formula & space group & system & functional & calculated minimum direct band gap [eV] & expt. \\
\hline
Y2TeO6 & R-3 & (10-11) surface, 9.8 Å film & PBEsol & 2.943 & - \\
antifluorite Rb$_2$Se(111) surface & - & film thickness 9.2 Å & PBEsol & 1.966 & - \\
AlGaNAs(11$\bar{2}$0) surface & P3m1, No. 156 & film thickness 3.5 Å & LDA & 2.134 & - \\
ordered GeS$_{0.5}$Se$_{0.5}$ & Pmc2$_1$, No. 26 & - & HSE06@PBE & 1.675 & GeS0.5Se0.5 (alloy, Pnma): smallest direct gap 1.38 eV (polarised absorption and photoreflectance) \\